GGA-PBEsol gives TbCo2Ni3 [Cmmm] (-1% biaxial strain in the (100) plane) a lattice constant a of 4.736 Å, a lattice constant b of 8.359 Å, a lattice constant c of 3.881 Å, a density of 9.791 g/cm³, a mean distance to the nearest neighbour of 2.439 Å and a shortest distance from Tb to its first shell of neighbours of 2.755 Å.
GGA-PBEsol predicts that monoclinic LiNbO$_{3}$ [C2/m, No. 12] (-0.8% strain applied along the [100] axis) has a lattice constant a of 4.979 Å, a lattice constant b of 9.649 Å, a lattice constant c of 5.034 Å, a density of 4.149 g/cm³, a mean distance to the nearest neighbour of 1.968 Å and a shortest distance from Li to its first shell of neighbours of 2.048 Å. In the lab, unstrained LiNbO3 (trigonal, R3c) shows a density of 4.64 g/cm³ (X-ray density).
GGA-PBE gives tetragonal Cs$_{2}$AgBiCl$_{6}$ [P4/mmm, No. 123] (at a pressure of 6 GPa) a lattice constant a of 5.206 Å, a lattice constant c of 10.41 Å, a density of 4.681 g/cm³, a mean distance to the nearest neighbour of 2.767 Å and a mean distance from the Bi site to its 6 nearest neighbours of 2.605 Å.
GGA-PBE predicts that MnGeO4 [Cmmm] (+1% biaxial strain in the (001) plane) has a lattice constant a of 6.368 Å, a lattice constant b of 6.411 Å, a lattice constant c of 2.875 Å, a density of 5.420 g/cm³, a mean distance to the nearest neighbour of 1.892 Å and a shortest distance from Ge to its first shell of neighbours of 1.891 Å.
GGA-PBEsol predicts that tetragonal AgLiCuS$_{2}$ [I$\bar{4}$m2, No. 119] (at a pressure of 4 GPa) has a lattice constant a of 3.567 Å, a lattice constant c of 11.60 Å, a density of 5.454 g/cm³, a mean distance to the nearest neighbour of 2.407 Å, a shortest distance from Li to its first shell of neighbours of 2.277 Å and a longest distance from Li to its first shell of neighbours of 2.523 Å.
GGA-PBE predicts that rhombohedral MgSiO$_{3}$ [R32, No. 155] has a lattice constant a of 4.894 Å, a lattice constant c of 12.89 Å, a density of 3.743 g/cm³ and a mean distance to the nearest neighbour of 1.854 Å. Experiment gives MgSiO3 (phase not stated) a density of 3.28 g/cm³.
r²SCAN gives tetragonal Cs$_{2}$NaLaCl$_{6}$ [P4/mmm, No. 123] (at a pressure of 4 GPa) a lattice constant a of 7.379 Å, a lattice constant c of 5.388 Å, a density of 3.624 g/cm³, a mean distance to the nearest neighbour of 2.820 Å, a shortest distance from Cs to its first shell of neighbours of 3.690 Å and a longest distance from Cs to its first shell of neighbours of 3.751 Å. In the lab, Cs2NaLaCl6 (elpasolite, Fm-3m) shows a density of 3.26 g/cm³ (single crystal, Ce-doped).
GGA-PBE gives rhombohedral ordered PbTe$_{0.5}$S$_{0.5}$ [R$\bar{3}$m, No. 166] a lattice constant a of 4.438 Å, a lattice constant c of 21.76 Å, a density of 7.706 g/cm³, a mean distance to the nearest neighbour of 3.089 Å, a shortest distance from S to its first shell of neighbours of 3.036 Å and a longest distance from S to its first shell of neighbours of 3.036 Å.
GGA-PBEsol gives orthorhombic BaI$_{2}$ [Pnma, No. 62] a lattice constant a of 8.763 Å, a lattice constant b of 5.224 Å, a lattice constant c of 10.57 Å, a density of 5.368 g/cm³ and a mean distance to the nearest neighbour of 3.467 Å. In experiments on it, a = 8.922, b = 5.304, c = 10.695 Å (diffraction, on the paper's own axes) and the density is 5.15 g/cm³ (orthorhombic, 298 K).
GGA-PBEsol gives monoclinic NaCrO$_{2}$ [C2/m, No. 12] (-1.5% biaxial strain parallel to (001)) a lattice constant a of 4.970 Å, a lattice constant b of 2.936 Å, a lattice constant c of 5.635 Å, a density of 4.537 g/cm³, a mean distance to the nearest neighbour of 2.072 Å and a shortest distance from Na to its first shell of neighbours of 2.315 Å.
GGA-PBEsol predicts that tetragonal FeNi$_{2}$ [I4/mmm, No. 139] (+1.6% biaxial strain parallel to (001)) has a lattice constant a of 2.511 Å, a lattice constant c of 10.26 Å, a density of 8.895 g/cm³, a mean distance to the nearest neighbour of 2.462 Å, a shortest distance from Fe to its first shell of neighbours of 2.462 Å and a longest distance from Fe to its first shell of neighbours of 2.511 Å. Experiment gives unstrained FeNi2 (awaruite, Pm-3m) a density of 8.1 g/cm³ (natural mineral, specific gravity, minor Co, S and SiO2).
GGA-PBE predicts that monoclinic PtCu$_{3}$ [P2/m, No. 10] has a lattice constant a of 2.656 Å, a lattice constant b of 4.260 Å, a lattice constant c of 4.685 Å, a density of 12.16 g/cm³, a mean distance to the nearest neighbour of 2.523 Å and a β of the conventional cell of 96.18 °.